crystal & space group & system & functional & remark & result & measured \\
\hline
Zn$_{4}$AuZr & P6/mmm, No. 191 & -0.8% biaxial strain in the (11-20) plane & DFT (r2SCAN) & - & lattice parameter a 4.275 Å; lattice constant c 5.953 Å; ρ 9.625 g cm⁻³; mean distance to the closest neighbouring atom 2.601 Å; shortest Zr–neighbor distance in the first coordination shell 2.889 Å; largest Zr–ligand distance in the first coordination shell 2.976 Å & - \\
Cd$_{5}$La & P6/mmm, No. 191 & on the lattice of LaAg5 & DFT (r2SCAN) & - & DOS within ~0.2 eV of E$_{F}$ 0.377 states/eV per atom; Drude ħω_p (rms average over x, y and z) 4.128 eV; in-plane Drude plasma frequency 3.863 eV; unscreened plasma frequency along c 4.612 eV; ρ × λ (directional average) 18.82 10⁻¹⁶ Ω m²; ρλ perpendicular to the c-axis 21.34 10⁻¹⁶ Ω m² & - \\
NaBrF$_{2}$ & P6$_{3}$/mmc, No. 194 & -1% uniaxial strain along [0001] & DFT (r2SCAN) & - & V/N 18.0 Å³ per atom & - \\
CuSr$_{2}$O$_{2}$Cl & R$\bar{3}$m, No. 166 & - & DFT (r2SCAN) & - & elastic constant C$_{33}$ 88.82 GPa; elastic constant C$_{44}$ 17.78 GPa; Voigt-Reuss-Hill Poisson ratio ν$_{VRH}$ 0.335; aggregate compressional wave velocity V$_{P}$ 4.595 km s⁻¹; S-wave velocity of the polycrystalline material 2.288 km s⁻¹; Debye temperature (elastic) 275.4 K & - \\
PtMgO$_{3}$ & Cmcm, No. 63 & - & PET-OMAD-S (machine-learned potential) & without LO-TO splitting & highest-frequency Γ mode without LO–TO splitting 686 1/cm & - \\
ZrHfCGe & P$\bar{6}$m2, No. 187 & - & optB88-vdW & - & V/N 16.4 Å³ per atom & - \\
IrRuZrSi$_{2}$ & I$\bar{4}$m2, No. 119 & on the lattice of ZrRuCoSi2 & DFT (r2SCAN) & - & phonon-limited basal-plane resistivity at room temperature 22.72 μΩ cm; ρ$_{ph}$(300 K) along c 10.30 μΩ cm; λ$_{ep}$ 0.381; 300 K electron mean free path 8.009 nm & - \\
CuAlTe2 & R3m & +4.5% uniaxial strain along [1-100] & r2SCAN+D3(BJ) & - & DOS within ~0.2 eV of E$_{F}$ 0.083 states/eV per atom & - \\
SnTi$_{4}$AgC$_{2}$ & P$\bar{6}$m2, No. 187 & - & PET-OMat-S (machine-learned potential) & - & V/N 14.7 Å³ per atom & - \\
HfZrSnTe6 & P312 & - & HSE06+D3(BJ) & - & wavenumber of the lowest-lying optical phonon at the Brillouin zone centre (negative if imaginary) 34.29 1/cm & - \\
SrBe2PAs & I4mm & - & DFT (PBEsol) & - & calculated electronic band gap 0.50 eV & - \\
LaCd$_{2}$Ca & Fm$\bar{3}$m, No. 225 & - & DFT (LDA) & - & formation energy per atom -0.38 eV atom⁻¹ & - \\
Zr$_{3}$MgN & Pm$\bar{3}$m, No. 221 & - & hybrid DFT (HSE06) & - & wavenumber of the lowest-lying optical phonon at the Brillouin zone centre (negative if imaginary) 161.6 1/cm & - \\
ordered AlP$_{0.25}$As$_{0.5}$Sb$_{0.25}$ & Pmm2, No. 25 & - & DFT (PBEsol) & - & formation energy per atom -0.36 eV atom⁻¹ & - \\
Al$_{6}$P$_{5}$As & P$\bar{4}$m2, No. 115 & - & PET-MAD-S 1.6 (machine-learned potential) & - & formation energy per atom -0.71 eV atom⁻¹ & - \\
In$_{2}$Si$_{2}$O$_{7}$ & C2/m, No. 12 & -1% uniaxial strain along [001] & DFT (PBEsol) & without LO-TO splitting & highest-frequency Γ mode without LO–TO splitting 1127 1/cm & unstrained In2Si2O7 (C2/m): highest zone-centre phonon 1175 cm⁻¹ (infrared spectroscopy) \\
InCu$_{2}$Mg$_{3}$ & P4/mmm, No. 123 & on the lattice of Mg3Pd2In & rVV10 & - & DOS within ~0.2 eV of E$_{F}$ 0.324 states/eV per atom & - \\
Bi6WO12 & R-3 & +1.5% shear strain between [1-100] and [11-20] & DFT (r2SCAN) & - & strain energy per atom 0.308 meV/atom; shear stress 0.421 GPa & - \\
Pt$_{2}$YB$_{2}$C & I4/mmm, No. 139 & - & PET-OMat-S (machine-learned potential) & - & elastic constant C$_{44}$ 60.45 GPa; Voigt-Reuss-Hill Poisson ratio ν$_{VRH}$ 0.321; aggregate compressional wave velocity V$_{P}$ 5.367 km s⁻¹; S-wave velocity of the polycrystalline material 2.754 km s⁻¹; Debye temperature (elastic) 390.9 K & - \\
Pd$_{3}$Sr$_{2}$ & Immm, No. 71 & - & MACE-MPA-0 (machine-learned potential) & without LO-TO splitting & highest-frequency Γ mode without LO–TO splitting 167 1/cm & - \\
Ta4Pt3 & P6/mmm & on the lattice of Ta4Co3 & DFT (r2SCAN) & doubtful & DOS within ~0.2 eV of E$_{F}$ 0.412 states/eV per atom & - \\
TiAl & Cmme, No. 67 & - & hybrid DFT (HSE06) & - & calculated electronic band gap 0.00 eV & TiAl (P4/mmm): band gap 0 eV (metallic, no gap) \\
ordered Cd$_{0.75}$Zn$_{0.25}$S$_{0.5}$Se$_{0.5}$ & R3m, No. 160 & - & hybrid DFT (HSE06) & - & lattice parameter a 4.170 Å; lattice constant c 41.02 Å; ρ 5.039 g cm⁻³; mean distance to the closest neighbouring atom 2.501 Å & - \\
SnMnF$_{6}$ & P$\bar{1}$, No. 2 & - & N12-SX & not the ground state & calculated electronic band gap 3.44 eV & - \\
CuNa$_{5}$O$_{4}$ & C2/m, No. 12 & - & DFT (r2SCAN) & - & V/N 13.7 Å³ per atom & - \\
AlSb & F-43m & - & LC-ωPBE & - & calculated electronic band gap 5.67 eV & band gap 1.6 eV (sphalerite, 298 K) \\
PbGe$_{2}$Si$_{2}$ & Imm2, No. 44 & on the lattice of SnGe2Si2 & DFT (LDA) & - & DOS within ~0.2 eV of E$_{F}$ 0.079 states/eV per atom & - \\
PtS & P42/mmc & -1.5% uniaxial strain along [100] & WC & without LO-TO splitting & highest-frequency Γ mode without LO–TO splitting 473 1/cm & - \\
Ba2AlTaO6 & Fm-3m & at 15 GPa & DFT (PBEsol) & - & wavenumber of the lowest-lying optical phonon at the Brillouin zone centre (negative if imaginary) 152.4 1/cm; mean phonon thermal conductivity κ$_{ph}$ at a temperature of 300 K 16.21 W/m-K; average lattice thermal conductivity of the isotopically pure crystal at room temperature 16.31 W/m-K & - \\
Cu$_{2}$MoTi & Imm2, No. 44 & on the lattice of TiMoAl2 & WC & - & calculated electronic band gap 0.00 eV & - \\
cubic BiAgCs$_{2}$Br$_{6}$ & - & +1% biaxial strain in the (001) plane & DFT (PBEsol) & without LO-TO splitting & highest-frequency Γ mode without LO–TO splitting 172 1/cm & unstrained BiAgCs2Br6 (Fm-3m): highest zone-centre phonon 175 cm⁻¹ (single crystal, Raman spectroscopy at 532 nm) \\
La2FeAlO6 & I4/m & +3% biaxial strain in the (001) plane & DFT (r2SCAN) & not the ground state & V/N 12.0 Å³ per atom & - \\